Computed values

As measured, PbSnO3 (Fd-3m) at ambient pressure has a band gap of 2.8 eV (powder, UV-vis diffuse reflectance). With DFT-PBEsol, we obtain for cubic perovskite PbSnO3 (at 9 GPa) a calculated band gap of 2.02 eV.

With HSE06@PBE, we obtain for PbZnF4 (Cmc21) a calculated band gap of 6.19 eV.

Measurements on unstrained ZrO2 (tetragonal, P42/nmc) find a band gap of 5.8 eV. With GW (G0W0@PBE), we obtain for t-ZrO2 (biaxially strained by +1.2% in the (001) plane) a calculated band gap of 5.26 eV.

Calculations on ordered Mg0.25Cd0.5Zn0.25O (Pm, no. 6) with PBE+D4 yield a calculated band gap of 0.54 eV.

With PBE+D3, we obtain for ordered In0.5Ga0.5Te (P-6m2, no. 187) (remark: doubtful: the gap is so narrow that the bands may be crossed or inverted) a calculated band gap of 0.09 eV.

Calculations on YLuSi2O7 (C2, no. 5) (uniaxial strain ε = +0.8% along [001]) with DFT-PBEsol yield a calculated band gap of 4.74 eV.

Calculations on ordered W0.5Mo0.5Si2 (P2, no. 3) (biaxially strained by +3% in the (001) plane) with DFT-HSE06 yield a calculated band gap of 0.41 eV.

As measured, In0.5Ga1.5O3 (alloy, monoclinic beta-Ga2O3 type (dominant), C2/m) has a band gap of 4.55 eV (film). Calculations on Ga3InO6 (Cm) (at 2.5 GPa) with HSE06@PBE yield a calculated band gap of 3.44 eV.